Computed values

[r2SCAN0+SOC] Na₂LiPO₄ (space group I4̄2m, #121): computed lowest direct bandgap = 7.431 eV
[DD-RSH-CAM] anatase-type ZrO₂, under an applied pressure of 4 GPa: computed lowest direct bandgap = 7.227 eV [measured: ZrO2 (monoclinic, P21/c) at ambient pressure: smallest direct gap = 5.3 eV (electron energy loss spectroscopy)]